DFT results

With DFT-r2SCAN, we obtain for Mg3Cu4Ga (I4/mmm) an electronic density of states near the Fermi level (within about 0.2 eV) of 0.211 states/eV per atom.
Calculations on NpAlGa (P6/mmm) with PBEsol+SOC yield a net magnetic moment μ of 0.99 μB per atom.
Calculations on tin monocarbide (R3m) with DFT-HSE06 yield a computed bandgap of 1.70 eV.
With rVV10, we obtain for C6H4F4Cl2N2 (P-1) (remark: without LO-TO splitting) a maximum zone-center phonon frequency (no LO-TO splitting) of 3103 cm^-1.
With DFT-r2SCAN, we obtain for Ta4Co3Ir3Al6 (Fmm2) (Fmm2 order with 75% unlike pairs) a lattice constant a of 7.719 Å, a lattice constant b of 7.746 Å, a lattice constant c of 15.63 Å, a D_calc of 11.65 g cm⁻³ and a mean NN distance of 2.685 Å.
With DFT-PBEsol, we obtain for Al9In3N2 (P-3m1) an electronic density of states near the Fermi level (within about 0.4 eV) of 0.349 states/eV per atom.
Calculations on Sb2Se2Te (R-3m) (+2% uniaxial strain along [11-20]) with MACE-MPA-0+D3(BJ) (machine-learned potential) yield an elastic strain energy of 1.289 meV per atom and a σ (uniaxial, tension positive) of 0.739 GPa.
With DFT-PBEsol, we obtain for V2CrTi (P4/mmm) a lowest zone-center optical phonon frequency (negative if imaginary) of 170.5 cm^-1.
Calculations on Fe2NiPb (P4/mmm) with DFT-r2SCAN yield a volume per atom of 14.5 Å³ per atom.
Calculations on a two-dimensional (2D) nanosheet of tantalum disulphide with DFT (LDA) yield an electron work function of 5.35 eV.
Calculations on chalcopyrite copper thiogallate with WC yield a computed lowest direct bandgap of 0.717 eV. In experiments on it, the band gap is 2.35 eV (powder, 295 K, diffuse reflectance).
With DFT-r2SCAN, we obtain for La6CuAuAl6Si4 (P-62m) (+4.5% biaxial strain in the (0001) plane) a volume per atom of 23.7 Å³ per atom.
Calculations on WCoCu (I4mm) with PET-OMat-S (machine-learned potential) (remark: without LO-TO splitting) yield a maximum zone-center phonon frequency (no LO-TO splitting) of 252 cm^-1.
Calculations on ZrS2 (R-3m) with rev-vdW-DF2 yield a D_calc of 3.788 g cm⁻³, a mean NN distance of 2.566 Å, a lattice constant a of 3.656 Å, a lattice constant c of 35.29 Å and a mean bond length between the Zr site and its 6 nearest neighbours of 2.566 Å. Experimentally, ZrS2 (phase not stated) has a density of 3.87 g/cm³ (hexagonal).
Calculations on Mo2TaS6 (C2/m) with r²SCAN+rVV10 yield a heat of formation of -1.03 eV per atom.
Calculations on Mg2LuSbO6 (R3) with DFT-r2SCAN yield a D_calc of 6.391 g cm⁻³, a mean NN distance of 2.021 Å, a lattice constant a of 5.278 Å, a lattice constant c of 14.26 Å and a mean bond length between the Lu site and its 6 nearest neighbours of 2.226 Å.
With MACE-MPA-0 (machine-learned potential), we obtain for Ga2Au2Sn (P3m1) a heat of formation of -0.07 eV per atom.
Calculations on TaNbAs2 (Imm2) ((001)-plane biaxial strain: -1.2%) with PET-OMat-S (machine-learned potential) yield a volume per atom of 17.5 Å³ per atom.
With MACE-MPA-0 (machine-learned potential), we obtain for B5PAs3Sb (R3m) ((10-10)-plane biaxial strain: +1%) an elastic strain energy of 2.525 meV per atom and a mean in-plane stress σ_∥ (positive = tensile) of 2.788 GPa.
Calculations on IrCu7 (P4/mmm) with DFT-r2SCAN yield a lattice constant a of 3.643 Å, a lattice constant c of 7.176 Å, a D_calc of 11.11 g cm⁻³, a mean NN distance of 2.536 Å, a shortest Ir–X distance (X in the first shell) of 2.576 Å and a longest center-to-vertex distance in the Ir coordination polyhedron of 2.592 Å.
Calculations on VPtS2Se2 (Pm) with rev-vdW-DF2 yield a mean bond length between the V site and its 6 nearest neighbours of 2.449 Å.
Calculations on NiAu2 (C2/m) (under 16 GPa pressure) with DFT-PBEsol yield a net magnetic moment μ of 0.06 μB per atom.
Calculations on MgZn5S3Te3 (P3m1) with DFT-r2SCAN yield a computed lowest direct bandgap of 0.670 eV.
With DFT-r2SCAN, we obtain for Cs3AuGe4 (Pmmn) a longest center-to-vertex distance in the Ge coordination polyhedron of 2.737 Å.